compound & space group & case & functional & remark & result & measured \\
\hline
Pt$_{3}$Hf$_{2}$Se$_{5}$Te$_{5}$ & P1, no. 1 & neutral lithium in an interstitial position, 30 atoms/cell & r²SCAN+rVV10 & - & density of electronic states g(E) within roughly 0.4 eV on either side of the Fermi level 0.333 states/eV per atom & - \\
RuCoP$_{2}$ & P2$_{1}$/m, no. 11 & neutral phosphorus-on-cobalt antisite, 32 atoms/cell & DFT (r2SCAN) & - & density of electronic states g(E) within roughly 0.4 eV on either side of the Fermi level 0.381 states/eV per atom & - \\
Nb$_{2}$La$_{2}$O$_{5}$S$_{2}$ & I4/mmm, no. 139 & - & WC & - & density of electronic states g(E) within roughly 0.4 eV on either side of the Fermi level 0.358 states/eV per atom & - \\
VMo$_{3}$S$_{3}$Se$_{5}$ & P3m1, no. 156 & aluminum-on-molybdenum substitution (site 1 of 3), substitution level 1/9 & hybrid DFT (HSE06) & - & density of electronic states g(E) within roughly 0.4 eV on either side of the Fermi level 0.126 states/eV per atom; spin polarization near the Fermi level 6.78 %; net magnetic moment of the simulation cell (spin only) 6.107 μB; maximum local spin moment 1.202 μB & - \\
VTi$_{2}$S$_{3}$ & P6$_{3}$22, no. 182 & - & hybrid DFT (HSE06) & - & density of electronic states g(E) within roughly 0.4 eV on either side of the Fermi level 0.455 states/eV per atom & - \\
Y4Au2InGa & C2/m & - & DFT (r2SCAN) & - & density of electronic states g(E) within roughly 0.4 eV on either side of the Fermi level 0.615 states/eV per atom & - \\
Mo$_{2}$WTaSe$_{8}$ & Imm2, no. 44 & - & rVV10 & - & density of electronic states g(E) within roughly 0.4 eV on either side of the Fermi level 0.307 states/eV per atom & - \\
Ga$_{4}$Pt$_{5}$Ba$_{2}$ & Fmmm, no. 69 & - & r²SCAN+SOC & - & density of electronic states g(E) within roughly 0.4 eV on either side of the Fermi level 0.372 states/eV per atom & - \\
Mn$_{3}$N$_{2}$ (trimanganese dinitride) & P4/mmm, no. 123 & - & DFT (r2SCAN) & - & density of electronic states g(E) within roughly 0.4 eV on either side of the Fermi level 0.318 states/eV per atom; maximum local spin moment 3.517 μB & Mn3N2 (I4/mmm): ordered moment = 3.4 μB (for Mn, 11 K, neutron powder diffraction) \\
Y6Si2SbTe3 & P-1 & In substituting for Si, 1 in 6 & DFT (PBEsol) & - & density of electronic states g(E) within roughly 0.4 eV on either side of the Fermi level 0.306 states/eV per atom & - \\
NiMn$_{5}$S$_{8}$ & I$\bar{4}$m2, no. 119 & - & DFT (r2SCAN) & - & density of electronic states g(E) within roughly 0.4 eV on either side of the Fermi level 0.536 states/eV per atom; spin polarization near the Fermi level 34.65 %; maximum local spin moment 3.702 μB & - \\
ordered ZrIn$_{0.5}$Al$_{0.5}$ & P4/mmm, no. 123 & neutral vacant aluminum site, 32 atoms/cell & DFT (PBEsol) & doubtful: the average over energy may be far from the value at the Fermi level itself, and can even change the other way & density of electronic states g(E) within roughly 0.4 eV on either side of the Fermi level 0.721 states/eV per atom & - \\
Rh$_{3}$ScSi$_{7}$ & R$\bar{3}$c, no. 167 & aluminum-on-silicon substitution (9-fold site), substitution level 1/28 & DFT (PBEsol) & - & density of electronic states g(E) within roughly 0.4 eV on either side of the Fermi level 0.126 states/eV per atom & - \\
HgIn$_{2}$Te$_{2}$ & P$\bar{1}$, no. 2 & neutral tellurium-on-indium antisite (next to 6 Te), 30 atoms/cell & DFT (r2SCAN) & - & density of electronic states g(E) within roughly 0.4 eV on either side of the Fermi level 0.343 states/eV per atom & - \\
Fe$_{4}$Mn & R$\bar{3}$m, no. 166 & - & DFT (r2SCAN) & doubtful: the cell isn't fully relaxed & density of electronic states g(E) within roughly 0.4 eV on either side of the Fermi level 0.913 states/eV per atom; spin polarization near the Fermi level -42.37 %; maximum local spin moment 3.260 μB & - \\
Sn$_{2}$Tl$_{3}$AlLa$_{3}$ & Cm, no. 8 & - & DFT (PBEsol) & - & density of electronic states g(E) within roughly 0.4 eV on either side of the Fermi level 0.371 states/eV per atom; mixing energy relative to La$_{3}$Tl$_{4}$Sn$_{2}$ and La$_{3}$Al$_{4}$Sn$_{2}$ in the C2/m structure 26.06 meV/atom & - \\
Nb2Au & I4/mcm & - & DFT (r2SCAN) & - & density of electronic states g(E) within roughly 0.4 eV on either side of the Fermi level 0.953 states/eV per atom & - \\
1T-platinum ditelluride & - & sulfur-on-tellurium substitution, substitution level 1/18 & DFT (r2SCAN) & - & density of electronic states g(E) within roughly 0.4 eV on either side of the Fermi level 0.354 states/eV per atom & - \\
rhombohedral double perovskite IrLaBa$_{2}$O$_{6}$ & - & - & r²SCAN+rVV10 & - & density of electronic states g(E) within roughly 0.4 eV on either side of the Fermi level 0.296 states/eV per atom; spin polarization near the Fermi level -92.63 %; maximum local spin moment 1.002 μB & - \\
SnLa$_{3}$O$_{3}$ & C2/m, no. 12 & gallium-on-tin substitution, substitution level 1/4 & HSE03 & doubtful: the average over energy may be far from the value at the Fermi level itself, and can even change the other way & density of electronic states g(E) within roughly 0.4 eV on either side of the Fermi level 0.157 states/eV per atom & - \\
PtAgCu2 & R-3m & Co substituting for Pt, 12.5% Co & DFT (PBEsol) & - & density of electronic states g(E) within roughly 0.4 eV on either side of the Fermi level 0.472 states/eV per atom; spin polarization near the Fermi level -16.00 %; maximum local spin moment 1.574 μB & - \\
BiCu$_{2}$La$_{5}$ & I4/mcm, no. 140 & - & DFT (r2SCAN) & - & density of electronic states g(E) within roughly 0.4 eV on either side of the Fermi level 1.118 states/eV per atom & - \\
Ir$_{4}$Ca$_{3}$Si$_{4}$ & I$\bar{4}$2m, no. 121 & silver-on-iridium substitution, substitution level 1/12 & optB88-vdW & - & density of electronic states g(E) within roughly 0.4 eV on either side of the Fermi level 0.325 states/eV per atom & - \\
Pt$_{3}$Mg$_{2}$Si & R$\bar{3}$m, no. 166 & - & DFT (PBEsol) & doubtful: the average over energy may be far from the value at the Fermi level itself, and can even change the other way & density of electronic states g(E) within roughly 0.4 eV on either side of the Fermi level 0.262 states/eV per atom & - \\